Calculated properties

sodium lanthanum titanate (I4̄2m), point defect Ca(Na), 1/4 substitution by WC (remark: doubtful: it includes the strain energy of another functional's geometry) → substitution energy -2.5 eV
ordered Sb₂Se₂.₅S₀.₅, nanosheet by PBE0@PBE → ionization energy 6.0 eV
α-HGaO₂ (Pnma) by DFT (PBE) (remark: doubtful: it includes the strain energy of another functional's geometry) → energy of formation -1.5 eV/atom; vs observed: formation enthalpy = -705.1 kJ/mol (powder, from solubility measurements and heat-capacity entropy)
ordered W₀.₅Mo₀.₅Te₂ (C2/m), nanosheet, 2-layer stack by DFT-LDA → electron affinity 4.0 eV
SnPtS2Se2 (P3m1), neutral Sn-on-Se antisite (next to 3 Pt), 24-atom cell, from the pure elements by DFT-LDA (remark: doubtful: it includes the strain energy of another functional's geometry) → defect formation energy 0.8 eV
TiNb2MoSi8 (C222) by DFT (PBE) → density of states within about 0.4 eV of the Fermi level 0.368 states/eV per atom
Sr₂TiNbO₆ (P4/mmm), neutral point defect v(O) (next to 2 Ti), supercell size: 30 atoms by DFT (PBE) → density of states within about 0.4 eV of the Fermi level 0.314 states/eV per atom
PdNi (Pmmn) by DFT (PBE) (remark: without LO-TO splitting) → top optical phonon 230 cm-1
WGeSi, (100)-oriented film, approx. thickness 8 Å, Pt instead of the outermost Ge by DFT-LDA → density of states within about 0.2 eV of the Fermi level 0.718 states/eV per atom
(112̄0) 2H-copper(I) aluminate surface, 5.7 Å thick film by WC → ionization energy 5.0 eV
NiAg (R-3m) by DFT (PBE) → lattice constant a 2.741 Å, lattice constant c 13.20 Å
Hf₂ZrS₆, nanosheet by DFT (PBEsol) → mean in-plane Young's modulus of the sheet 78.45 N/m
(001) rock-salt lanthanum monophosphide surface, 18.1 Å thick film by DFT (PBEsol) → theoretical band gap 0.0 eV
BiSbSe2Te (R3m) by DFT (PBEsol) (remark: doubtful: the gap is so narrow that the bands may be inverted) → mean electron mass 0.11 m_e
ordered W₀.₅Mo₀.₅O₃ (Pm) by DFT (PBE) → theoretical smallest direct gap 2.383 eV
ZrSnGeSiO₈ (P1̄) by DFT (PBE) → mean electron mass 0.29 m_e
covellite cupric sulfide, point defect Ag(Cu) (3-fold site), with 16.7% silver by DFT (PBE) → density of states within about 0.4 eV of the Fermi level 0.327 states/eV per atom
LuScSi₂O₇ (C2), neutral point defect v(Si), 33-atom supercell, referenced to the pure elements by MACE-MPA-0 (machine-learned potential) → defect formation energy 14.8 eV
ordered GaP₀.₂₅As₀.₇₅ (Pm) by DFT (PBEsol) → lattice constant a 6.511 Å, lattice constant b 3.951 Å, lattice constant c 6.841 Å, β of the conventional cell 90.00 °
Sn₂GeTe₅Se, nanosheet by DFT (PBEsol) (remark: doubtful) → work function 5.1 eV
(010) In₄AlGaAs₆ surface (Cm), 12.6 Å thick film by DFT (PBEsol) → ionization energy 4.9 eV
(001) molybdenum surface, 9.5 Å thick film by DFT (PBE) → mean distance to the nearest neighbour 2.644 Å, distance between the film's outermost nuclei 7.575 Å, shortest distance between two atoms 2.621 Å
Co₄NiPt₂Cu₅ (Pmm2) by EAM (force field) → volume 12 Å³/atom
GaAlAs2 (Cm), (010) surface, 6.0 Å film by HSE06@PBE → electron affinity 4.7 eV
KMg₄AsO₃ (P6̄m2) by WC → energy of formation -1.7 eV/atom
zirconium(IV) sulfide, neutral point defect S(Zr) in a sheet, -0.75% in-plane biaxial strain, 36-atom supercell, S-rich conditions by r2SCAN meta-GGA (remark: doubtful: it includes the strain energy of another functional's geometry) → defect formation energy 1.7 eV
VNbO₄ (Cmmm) by HSE06 hybrid DFT → net moment 0.3 μB/atom
RbGeBrI₂ (Cm) by DFT (PBEsol) → volume 37 Å³/atom
In4Al2P3As3 (Cm) by TPSS → hole mass (harmonic mean over directions) 0.142 m_e
(001) rock-salt lead(II) telluride surface (Fm3̄m), 12.9 Å thick film by DFT (PBEsol) → surface energy 0.2 J/m2
MoOS (F4̄3m) by DFT (PBE) (remark: doubtful: the cells may differ in a second way, such as a distortion that only some of them made, so their differences needn't come from the stated change) → net moment 0.7 μB/atom
Sn3Ge5 (P-43m), neutral Sn vacancy, 32-atom cell by DFT (PBE) → density of states within about 0.4 eV of the Fermi level 0.275 states/eV per atom